DFT results

Cd2PtSn [Cmc21]; r²SCAN; unit-cell edge length a: 3.997 Å; b-axis lattice constant: 9.811 Å; c-axis length: 8.580 Å; calculated density: 10.63 g/cm^3; nearest-neighbor distance averaged over all atoms: 2.776 Å; shortest Cd–neighbor distance in the first coordination shell: 2.815 Å
Pt3Te2 [R32]; r²SCAN; unit-cell edge length a: 6.755 Å; c-axis length: 8.078 Å; calculated density: 13.12 g/cm^3; nearest-neighbor distance averaged over all atoms: 2.657 Å
MgBe3Se4 [P-43m]; HSE; unit-cell edge length a: 5.356 Å; calculated density: 3.970 g/cm^3; nearest-neighbor distance averaged over all atoms: 2.297 Å; shortest Be–neighbor distance in the first coordination shell: 2.271 Å; maximum distance from Be to its first-shell neighbors: 2.271 Å
dibismuth triselenide [C2/m], at 3 GPa; HSE06+D3; unit-cell edge length a: 14.54 Å; b-axis lattice constant: 3.968 Å; c-axis length: 9.043 Å; calculated density: 8.346 g/cm^3; nearest-neighbor distance averaged over all atoms: 2.723 Å; shortest Bi–neighbor distance in the first coordination shell: 2.711 Å; vs experiment: Bi2Se3 (tetradymite, R-3m) at ambient pressure: density = 7.51 g/cm³
pyrite iridium(IV) oxide; r²SCAN; unit-cell edge length a: 4.902 Å; calculated density: 12.64 g/cm^3; nearest-neighbor distance averaged over all atoms: 2.006 Å; shortest Ir–neighbor distance in the first coordination shell: 2.006 Å; maximum distance from Ir to its first-shell neighbors: 2.006 Å; vs experiment: IrO2 (P42/mnm): density = 11.7 g/cm³
In5SnSb2AsTe [P1], (001) biaxial strain, ε = +2%; r²SCAN; unit-cell edge length a: 6.633 Å; b-axis lattice constant: 8.111 Å; c-axis length: 7.863 Å; calculated density: 5.393 g/cm^3; nearest-neighbor distance averaged over all atoms: 2.770 Å; shortest Sb–neighbor distance in the first coordination shell: 2.850 Å
chalcostibite copper antimony disulphide [Pnma], at 3 GPa; HSE; unit-cell edge length a: 5.944 Å; b-axis lattice constant: 3.748 Å; c-axis length: 14.26 Å; calculated density: 5.216 g/cm^3; nearest-neighbor distance averaged over all atoms: 2.327 Å; shortest S–neighbor distance in the first coordination shell: 2.284 Å; vs experiment: CuSbS2 (Pnma): a = 6.016, b = 3.797, c = 14.499 Å (diffraction, on the paper's own axes); CuSbS2 (chalcostibite, Pnma) at ambient pressure: density = 4.95 g/cm³
TiSn3S6Te2 [P3m1]; r2SCAN+D3(BJ); unit-cell edge length a: 3.694 Å; c-axis length: 24.55 Å; calculated density: 4.874 g/cm^3; nearest-neighbor distance averaged over all atoms: 2.598 Å
Ta4IrCu3Al4 [Amm2], at 10 GPa; r²SCAN; unit-cell edge length a: 7.958 Å; b-axis lattice constant: 4.953 Å; c-axis length: 8.502 Å; calculated density: 12.04 g/cm^3; nearest-neighbor distance averaged over all atoms: 2.534 Å
V6GaIr [Pm-3]; r²SCAN; unit-cell edge length a: 4.756 Å; calculated density: 8.758 g/cm^3; nearest-neighbor distance averaged over all atoms: 2.428 Å
CaPdSn2 [Cmcm], at 6 GPa; r²SCAN; unit-cell edge length a: 4.387 Å; b-axis lattice constant: 10.84 Å; c-axis length: 7.256 Å; calculated density: 7.389 g/cm^3; nearest-neighbor distance averaged over all atoms: 2.802 Å; shortest Ca–neighbor distance in the first coordination shell: 2.978 Å; vs experiment: CaPdSn2 (Cmcm): a = 4.427, b = 11.138, c = 7.456 Å (X-ray diffraction, on the paper's own axes)
Zn2LaAuTe4 [P2/m], at 2 GPa; r²SCAN (remark: doubtful: the cell's symmetry or starting geometry may have kept it from a lower structure); unit-cell edge length a: 7.043 Å; b-axis lattice constant: 4.306 Å; c-axis length: 7.393 Å; calculated density: 7.600 g/cm^3; nearest-neighbor distance averaged over all atoms: 2.758 Å; shortest Zn–neighbor distance in the first coordination shell: 2.625 Å
Sc6In2N [Fm-3m], (111) biaxial strain, ε = +1.5%; r²SCAN; unit-cell edge length a: 9.087 Å; calculated density: 4.546 g/cm^3; nearest-neighbor distance averaged over all atoms: 2.430 Å; shortest Sc–neighbor distance in the first coordination shell: 2.212 Å; maximum distance from Sc to its first-shell neighbors: 2.212 Å; (111) out-of-plane strain: -0.621 %
In2SSe2 [I41md], at 2 GPa; HSE; unit-cell edge length a: 7.304 Å; c-axis length: 11.72 Å; calculated density: 4.457 g/cm^3; nearest-neighbor distance averaged over all atoms: 2.467 Å; average In-site bond length (4 nearest neighbors): 2.556 Å
SnB2VO6 [R-3], -1.6% uniaxial strain parallel to [0001]; HSE; unit-cell edge length a: 4.883 Å; c-axis length: 15.75 Å; calculated density: 4.399 g/cm^3; nearest-neighbor distance averaged over all atoms: 1.543 Å; shortest V–neighbor distance in the first coordination shell: 1.922 Å; maximum distance from V to its first-shell neighbors: 1.922 Å
Y2ScGaN4 [Pmmm]; r²SCAN; unit-cell edge length a: 3.327 Å; b-axis lattice constant: 4.678 Å; c-axis length: 6.605 Å; calculated density: 5.630 g/cm^3; nearest-neighbor distance averaged over all atoms: 2.332 Å
TaNb2Se6H3 [Cm], Cm configuration, 67% heteroatomic pairs; HSE06+D3; unit-cell edge length a: 5.875 Å; b-axis lattice constant: 10.18 Å; c-axis length: 6.971 Å; calculated density: 7.004 g/cm^3; nearest-neighbor distance averaged over all atoms: 2.286 Å
SbInO3 [Pnma]; HSE; unit-cell edge length a: 6.141 Å; b-axis lattice constant: 7.990 Å; c-axis length: 5.467 Å; calculated density: 7.047 g/cm^3; nearest-neighbor distance averaged over all atoms: 2.053 Å; shortest Sb–neighbor distance in the first coordination shell: 2.004 Å
Pd4AsN7 [R3]; r²SCAN; unit-cell edge length a: 7.458 Å; c-axis length: 9.075 Å; calculated density: 6.823 g/cm^3; nearest-neighbor distance averaged over all atoms: 1.611 Å
Mg3HgS4 [P-43m]; r²SCAN; unit-cell edge length a: 5.719 Å; calculated density: 3.567 g/cm^3; nearest-neighbor distance averaged over all atoms: 2.462 Å
IrNiCuAl [Pmmm]; r²SCAN (remark: doubtful); unit-cell edge length a: 3.444 Å
AlInB8P6Sb4 [Pm], +2% uniaxial strain parallel to [010]; HSE; unit-cell edge length a: 6.129 Å; b-axis lattice constant: 3.625 Å; c-axis length: 14.91 Å; calculated density: 4.559 g/cm^3; nearest-neighbor distance averaged over all atoms: 2.067 Å; shortest Sb–neighbor distance in the first coordination shell: 2.201 Å
Zr3AlN [Cmcm], +2% uniaxial strain along [010]; r²SCAN; unit-cell edge length a: 3.356 Å; b-axis lattice constant: 11.78 Å; c-axis length: 8.939 Å; calculated density: 5.915 g/cm^3; nearest-neighbor distance averaged over all atoms: 2.400 Å; shortest N–neighbor distance in the first coordination shell: 2.270 Å; vs experiment: Zr3AlN (Cmcm): a = 3.369, b = 11.498, c = 8.982 Å (single crystal, single-crystal X-ray diffraction, on the paper's own axes)
Fe5Ge2 [Ibam], (001) biaxial strain, ε = -1%; GGA-PBEsol; unit-cell edge length a: 5.605 Å; b-axis lattice constant: 11.03 Å; c-axis length: 5.324 Å; calculated density: 8.568 g/cm^3; nearest-neighbor distance averaged over all atoms: 2.417 Å; shortest Fe–neighbor distance in the first coordination shell: 2.410 Å